Crystal	Space group	System	experiment	Theory	Remark	Result
iron(II) selenide (FeSe)	-	2D form, uniaxially strained by +2% along a shortest lattice vector, transverse dimensions unchanged	-	MACE-MPA-0 (machine-learned potential)	without LO-TO splitting	highest Γ-point phonon frequency 274 cm-1
Cd3SeTe2	P-3m1	at 1.5 GPa	-	r2SCAN+rVV10	doubtful	density of states N(E) averaged over approximately EF ± 0.2 eV 0.240 states/eV per atom
Ta3Mg	Pm-3n	-	-	GGA-PBE	-	density of states N(E) averaged over approximately EF ± 0.2 eV 1.371 states/eV per atom
S1 Se7 W4	Cm, #8	+3% uniaxial deformation along [100]	-	DFT-LDA	-	E_strained − E_unstrained 3.034 meV per atom; tension-positive uniaxial stress 1.460 GPa
barium monosilicide (BaSi)	Cmcm, #63	-3% equibiaxial strain in (001)	unstrained BaSi (Cmcm): volume 30.97 Å³/atom (diffraction)	GGA-PBE	-	cell volume per atom 30.4 Å³/atom
O5 Sb1 Ta1	Cmcm, #63	-	-	GGA-PBE	-	a-axis lattice constant 7.527 Å; b-axis lattice constant 9.312 Å; c 7.515 Å; calculated density 4.826 g/cm³; ⟨dNN⟩ 1.909 Å; shortest bond length from Sb to its first coordination sphere 1.898 Å
TaMo3N4	P2/m	-	-	PET-MAD-S 1.6 (machine-learned potential)	-	cell volume per atom 10.2 Å³/atom
half-Heusler TiPtGe	F-43m	+1.6% biaxial strain in the (001) plane	-	PBE+SOC	doubtful	electron effective mass m* 0.50 mₑ
Ag2 Ba1 Se2	I4/mmm, #139	+2% equibiaxial strain in (001)	-	HSE06@PBE	-	calculated lowest direct band-gap energy E_dir 1.097 eV
Zn5Ga3	R-3m	-	-	GGA-PBE	doubtful: it includes the strain energy of another functional's geometry	formation energy from the elements 0.05 eV atom⁻¹
cubic cesium lead fluoride	Pm-3m, #221	-	-	PET-MAD-S 1.6+D3(BJ) (machine-learned potential)	-	formation energy from the elements -2.74 eV atom⁻¹
Hf1 O4 Sn1	P4/mmm, #123	-	-	GGA-PBE	doubtful: it includes the strain energy of another functional's geometry	formation energy from the elements -2.30 eV atom⁻¹
Al2 Ge4 O11	P-1, #2	-	-	r2SCAN+D3(BJ)	-	electron effective mass m* 0.44 mₑ
Ba2TiSnO6	P4/mmm	+2% biaxial strain in the (100) plane, other dimensions held	-	GGA-PBEsol	-	⟨dNN⟩ 2.185 Å; shortest bond length from O to its first coordination sphere 1.982 Å; d_max from O to its first coordination shell 2.103 Å
PbFe2ZrO6	R3	-1% uniaxial strain along [0001]	-	GGA-PBE	doubtful: the k-points may have missed a band edge, or a crossing of bands	electron effective mass m* 7.62 mₑ
Mo1 S8 V2 W1	Pmm2, #25	-0.8% equibiaxial strain in (010)	-	PBE+D3(BJ)	doubtful	density of states N(E) averaged over approximately EF ± 0.4 eV 0.460 states/eV per atom
PbSeO3	-	sheet	-	HSE06@PBE	-	calculated band gap 2.06 eV
Ge1 Sn1	R-3m, #166	-4.5% equibiaxial strain in (11-20)	-	r²SCAN	-	density of states N(E) averaged over approximately EF ± 0.2 eV 0.167 states/eV per atom; ⟨vF⟩ 4.891 10⁵ m/s; E_strained − E_unstrained 39.67 meV per atom; mean in-plane stress σ∥ (positive = tensile) -4.749 GPa
Ga7P4Sb3	Cm	Cm order with 57% unlike pairs	-	PET-OMAD-S+D3(BJ) (machine-learned potential)	-	energy per atom referenced to the Cm-ordered phase with 52% unlike pairs -6.219 meV per atom
alpha-Mg3Bi2	P-3m1	-	-	PET-OMAD-S (machine-learned potential)	-	min. optical phonon freq. at Γ (imag. as negative) 54.91 cm-1
Al4 S1 Se1 Te2	P3m1, #156	-	-	r2SCAN+D4	doubtful: it includes the strain energy of another functional's geometry	formation energy from the elements -0.62 eV atom⁻¹
copper peroxide (CuO₂)	Fd-3m, #227	-	-	PBE+U	-	density of states N(E) averaged over approximately EF ± 0.4 eV 0.745 states/eV per atom; spin polarization near the Fermi level 79.53 %; highest spin magnetic moment among all atomic sites 0.542 μB
Co1 Cu2 Mn1 O4	I-4m2, #119	-	-	GGA-PBEsol	-	cell volume per atom 9.4 Å³/atom
Bi1 Br1 Cd2	P3m1, #156	-	-	GGA-PBEsol	-	cell volume per atom 35.1 Å³/atom